Simulation summary

Calculations on ordered Hf0.5Ti0.5O2 [P-42_1m] ((001)-plane biaxial strain: +1%) with GGA-PBEsol yield a V/N of 11.5 A^3/atom.
Calculations on PbSiP2 [I-42d] with GGA-PBEsol yield a V/N of 21.8 A^3/atom.
With r²SCAN, we obtain for silver zinc tin sulfide (Ag2ZnSnS4) [P-42c] a V/N of 22.9 A^3/atom.
With r²SCAN, we obtain for MgCdZn4O6 [P3] (-3% biaxial strain in the (0001) plane) a V/N of 12.1 A^3/atom.
Calculations on La3Y2LuO9 [P3m1] ((10-10)-plane biaxial strain: -0.75%) with CHGNet 0.3.0 (machine-learned potential) yield a V/N of 15.0 A^3/atom.
Calculations on HfZr2Pt2NiAl3 [Ima2] with r²SCAN yield a V/N of 17.0 A^3/atom.
Calculations on SbPbF7 [P-1] (at 1 GPa) with rVV10 yield a V/N of 13.8 A^3/atom.
With GGA-PBEsol, we obtain for ZnNbVO6 [Cm] (uniaxially strained by -1% along [100]) a V/N of 11.5 A^3/atom.
Calculations on CsRbAgAs [P21/m] with GGA-PBEsol yield a V/N of 33.6 A^3/atom.
Calculations on TiSnPt10P2 [I4/mmm] with PET-MAD-S 1.6 (machine-learned potential) yield a V/N of 15.5 A^3/atom.
Calculations on CoPtNi2Si5 [Imm2] with GGA-PBEsol yield a V/N of 13.2 A^3/atom.
With PET-OMAD-S (machine-learned potential), we obtain for La3TiSb5 [P6_3/mcm] (uniaxially strained by -3% along [11-20]) a V/N of 26.7 A^3/atom.
With r²SCAN, we obtain for ZrSiC2 [P3m1] ((0001)-plane biaxial strain: -1.5%) a V/N of 13.1 A^3/atom.
Calculations on Zn5S3Se2 [R3m] with vdW-DF2 yield a V/N of 22.7 A^3/atom.
With vdW-DF-C09, we obtain for ordered AlAs0.25Sb0.75 [I-42m] a V/N of 27.9 A^3/atom.
With GGA-PBEsol, we obtain for ordered Cd0.5Zn0.5S0.5Se0.5 [Pmm2] a V/N of 23.5 A^3/atom.
Experiment gives C20H10N2 (P-1) at ambient pressure a volume of 10.24 Å³/atom (100 K, diffraction). Calculations on C20H10N2 [P-1] (at 2 GPa) with rVV10 yield a V/N of 9.0 A^3/atom.
Calculations on C4O2Se4 [P21/c] (at 3 GPa) with rVV10 yield a V/N of 16.4 A^3/atom.
With PET-OMAD-S (machine-learned potential), we obtain for Zr8Zn4InGa3 [Immm] (-1.5% biaxial strain in the (010) plane) a V/N of 18.1 A^3/atom.
Calculations on Ag2Ni [P-3m1] with r2SCAN+rVV10 yield a V/N of 14.7 A^3/atom.
With GGA-PBEsol, we obtain for Ti2Te [Cmcm] a V/N of 17.7 A^3/atom.
With HSE, we obtain for ordered Ca3Sn0.5Si0.5O [Fm-3m] a V/N of 21.7 A^3/atom.
With GGA-PBEsol, we obtain for Na5HCl4 [I4/mmm] a V/N of 20.9 A^3/atom.
With OFR2, we obtain for Pd3Al [P63/mmc] a V/N of 14.3 A^3/atom.
With GGA-PBEsol, we obtain for PbGe2Si5 [Pmm2] (at 4 GPa) a V/N of 21.6 A^3/atom.
With HSE, we obtain for ordered InAl0.5Ga0.5Se3 [P1] (uniaxially strained by +1.5% along [001]) a V/N of 27.9 A^3/atom.
With rVV10, we obtain for C20H10N4S2 [P-1] a V/N of 11.0 A^3/atom.
Calculations on Hf3SiC [Cmcm] with PET-OMAD-S (machine-learned potential) yield a V/N of 16.1 A^3/atom.
With PET-OMAD-S (machine-learned potential), we obtain for Nb4MoSi3C8 [P3m1] ((0001)-plane biaxial strain: +1.6%) a V/N of 12.7 A^3/atom.
Calculations on VTiTaGe3 [Imm2] with r²SCAN yield a V/N of 16.9 A^3/atom.
Calculations on ordered PbS0.5Se0.25Te0.25 [R3m] with GGA-PBEsol yield a V/N of 28.1 A^3/atom.
Calculations on Nb2Sn3SSe9 [P3m1] ((0001)-plane biaxial strain: +1.5%) with rev-vdW-DF2 yield a V/N of 24.5 A^3/atom.